[PET-OMat-S (machine-learned potential)] KCuSe [Cmcm]: average volume per atom = 28.9 Å³ per atom; vs lab value: KCuSe (P63/mmc): volume = 24.06 Å³/atom (diffraction)
[mBEEF] ZnLa₂O₂ [I4/mmm, no. 139]: average volume per atom = 22.2 Å³ per atom
[TM] La₃Cs₃Te₅S [Cm, no. 8]: average volume per atom = 40.7 Å³ per atom
[LDA] Sn₂C [Fm3̄m, no. 225]: average volume per atom = 19.9 Å³ per atom
[LDA] GaIrSrBa [R3m, no. 160]: average volume per atom = 32.3 Å³ per atom
[r2SCAN+SOC] RuIr₂ [Immm, no. 71]: average volume per atom = 14.0 Å³ per atom
[PBEsol] In₃ZrHf₂Mg₆ [C2/m, no. 12], pressure: 8 GPa: average volume per atom = 18.9 Å³ per atom
[vdW-DF3-opt1] VCoGe [P63/mmc], -2.4% biaxial strain in the (0001) plane: average volume per atom = 11.8 Å³ per atom
[HSE06] Y2Cu2GeSn [P3m1]: average volume per atom = 20.3 Å³ per atom
[r²SCAN] BaGeAs₂O₈ [C2/m, no. 12], +1% biaxial strain parallel to (001): average volume per atom = 14.2 Å³ per atom
[PET-OMAD-S (machine-learned potential)] B₄P₂AsSb [Pmm2, no. 25], pressure: 5 GPa: average volume per atom = 13.0 Å³ per atom
[r2SCAN+D3(BJ)-ATM] Zn₂PtY₃ [P3̄m1, no. 164]: average volume per atom = 21.7 Å³ per atom
[rev-vdW-DF2] PbSn₂Si [C2, no. 5]: average volume per atom = 33.0 Å³ per atom
[PBEsol] TaNbNi4Al6 [I4/mmm]: average volume per atom = 13.2 Å³ per atom
[r2SCAN-L] Zn₂CuTa [P4/mmm, no. 123]: average volume per atom = 14.3 Å³ per atom
[HSE06] TiMo2Al9 [Fmmm]: average volume per atom = 15.0 Å³ per atom
[MS0] NiZrSi₄ [R3̄m, no. 166]: average volume per atom = 15.6 Å³ per atom
[PET-OMAD-S (machine-learned potential)] Ag₃ZnCa₆Ba₂ [I4mm, no. 107]: average volume per atom = 31.9 Å³ per atom
[PBEsol] AgSO₄ (silver(II) sulfate) [I4̄, no. 82]: average volume per atom = 13.9 Å³ per atom
[PBEsol] PdCrHf₂ [Fm3̄m, no. 225]: average volume per atom = 16.6 Å³ per atom
[PET-OMat-S (machine-learned potential)] AuRbCs₃Br₃ [Amm2, no. 38]: average volume per atom = 49.1 Å³ per atom
[r²SCAN] AgCuTi₄Zr₆ [I4/mmm, no. 139]: average volume per atom = 19.8 Å³ per atom
[optB88-vdW] MgSnO₃ (magnesium metastannate) [P2₁/m, no. 11], +3% biaxial strain parallel to (001): average volume per atom = 14.4 Å³ per atom
[r²SCAN] PtYLiSi [F4̄3m, no. 216]: average volume per atom = 16.7 Å³ per atom
[SG4] ZnHg₂SeTe₂ [Imm2, no. 44]: average volume per atom = 30.2 Å³ per atom
[PBEsol] ZnNiLa₂ [Amm2, no. 38], pressure: 4.5 GPa: average volume per atom = 21.9 Å³ per atom
[LDA] Sr2SnI6 [C2/m], +3% biaxial strain in the (001) plane: average volume per atom = 41.8 Å³ per atom
[PBEsol] TiMoN [P4/nmm]: average volume per atom = 11.6 Å³ per atom
[MS1] PtPdTiZrSi₂ [I2₁2₁2₁, no. 24]: average volume per atom = 17.7 Å³ per atom
[HSE06+D3(BJ)] PtTiS₃Se [P3m1, no. 156]: average volume per atom = 18.4 Å³ per atom
[PBEsol] TiVTa6 [P4/mmm]: average volume per atom = 17.0 Å³ per atom
[PBEsol] BaRbP [P6₃/mmc, no. 194]: average volume per atom = 31.3 Å³ per atom